Simulation summary

PtAl (Pmmn); LDA; density of states within about 0.2 eV of the Fermi energy 0.411 states/eV per atom; avg. Fermi velocity vF 6.268 10⁵ m/s
Ti₃Te₂ (I4/mmm), same cell size and shape as Hf₃Te₂; r2SCAN+D3(BJ); ⟨dNN⟩ 2.826 Å; avg. 1NN shell distance (Ti site) 3.126 Å
B11 TiAu (P4/nmm); LDA; density of states within about 0.2 eV of the Fermi energy 0.512 states/eV per atom; avg. Fermi velocity vF 4.319 10⁵ m/s
Rh3Ag2Sb (P-3m1), +2.4% biaxial strain in the (0001) plane; r2SCAN; atomic volume 16.3 Å3/atom
SrNiAuCd (R3m); MACE-MPA-0 (machine-learned potential); lowest zone-center optical phonon frequency (negative if imaginary) 63.43 cm^-1
TiN (titanium(III) nitride) (P6̄2m); r2SCAN; atomic volume 10.5 Å3/atom [measured: TiN (Fm-3m): volume = 9.49 Å³/atom (diffraction)]
Mn3HgS2Te2 (P3m1); HSE06 (remark: not the ground state); theoretical Eg 0.90 eV
infinite-layer SrCuO₂, +1.5% [100] uniaxial strain; PET-OMAD-S (machine-learned potential); atomic volume 13.0 Å3/atom
LiZrPdGa (F4̄3m); PET-OMAD-S+D3(BJ) (machine-learned potential); formation energy from the elements -0.68 eV/atom
Pt₅Au (P4/mmm), 10 GPa; PBEsol; lowest zone-center optical phonon frequency (negative if imaginary) 54.29 cm^-1
ZnCd4S3Te2 (P1); r2SCAN; directionally averaged hole effective mass (harmonic mean) 0.321 m0; highest Γ-point phonon frequency of the simulation cell 283.8 cm^-1; energy of mixing ΔE_mix (reference states: Zn₅S₃Te₂ and Cd₅S₃Te₂, both in space group C2) 4.155 meV/atom
Pd₃Ni₃GeSi₂ (P6̄); SevenNet-0 (machine-learned potential); polycrystalline shear modulus in the Voigt-Reuss-Hill approximation 41.75 GPa; Young's modulus E in the Hill approximation 116.1 GPa; C11 230.4 GPa; C12 143.8 GPa; C13 157.4 GPa; C33 215.4 GPa
rhombohedral LaFeO3 (R-3c); r2SCAN+SOC; density of states within about 0.2 eV of the Fermi energy 0.197 states/eV per atom; largest local spin magnetic moment μ_spin 4.111 Bohr magnetons; magnitude of the largest atomic orbital magnetic moment 0.017 Bohr magnetons [measured: LaFeO3 (Pnma): ordered moment = 3.77 μB (powder, for Fe, time-of-flight neutron diffraction)]
Ti₂PdNiZn₂In₂ (P4̄m2); MACE-MPA-0 (machine-learned potential) (remark: without LO-TO splitting); maximum zone-center phonon frequency (no LO-TO splitting) 236 cm^-1
Ba2ScAgO4 (P4/mmm); LDA; lowest zone-center optical phonon frequency (negative if imaginary) 80.89 cm^-1; average ε∞ 4.965; orientationally averaged refractive index in the long-wavelength limit 2.228; ne − no 0.095
HfTi₂Pt₉ (P3̄m1); HSE06; formation energy from the elements -1.09 eV/atom
B2PAs (P-4m2), +1.5% biaxial strain in the (100) plane, other dimensions held; PBEsol; theoretical Eg 0.84 eV
W3Rh5 (Amm2), at 1.5 GPa; PET-OMat-S (machine-learned potential) (remark: without LO-TO splitting); maximum zone-center phonon frequency (no LO-TO splitting) 247 cm^-1
Fr4ZnAsP (R3m); PET-MAD-S 1.6 (machine-learned potential); atomic volume 45.1 Å3/atom
A15 vanadium-gallium (Pm3̄n), -1.5% isotropic strain within the (001) plane; PBEsol+DMFT; theoretical Eg 0.00 eV [measured: unstrained V3Ga (Pm-3n): band gap = 0 eV (a metal, no gap)]
K2NiF4-type rubidium tetrafluorozincate; rMS-RPBEl; atomic volume 18.6 Å3/atom
Ta₂WTiC₂ (Pm); PBEsol; formation energy from the elements -0.59 eV/atom
CuAl (P6/mmm); SOGGA (remark: without LO-TO splitting); maximum zone-center phonon frequency (no LO-TO splitting) 364 cm^-1
PbO₂ (plumbic oxide) (Pnma); r2SCAN; density of states within about 0.4 eV of the Fermi energy 0.540 states/eV per atom; relative total energy (Pnnm phase taken as zero) 65.69 meV/atom